Within PET-OMat-S (machine-learned potential), monoclinic Al3B5N8 (space group Cm) is found to have a mean atomic volume of 8 Å3/atom.
tetragonal GdSb (space group I4/mmm) was studied in PBEsol, where its mean atomic volume equals 29 Å3/atom. In the lab, GdSb (Fm-3m) shows a volume of 30.04 Å³/atom (diffraction).